DFT results

## Ni2NbTe2 (space group Pnma, orthorhombic)
r2SCAN+rVV10 results
magnetic moment per atom: 0.0 Bohr magnetons per atom

## CuBS3 (space group Cc)
HSE06 hybrid DFT results
theoretical energy gap: 1.1 eV

## FeScO3 (space group Pm-3m)
r2SCAN+U results
maximum atomic magnetic moment μ_max: 3.81 Bohr magnetons
μ_0M_s: 0.00 T
energy change from FM to the most stable non-FM ordering: -308 meV per magnetic atom
experiment: FeScO3 (R3c): ordered moment = 3.71 μB (for Fe, roughly, at 5 K)

## NaFePt2O6 (space group P21/m, monoclinic)
r2SCAN+U results
E_form: -1.1 eV/atom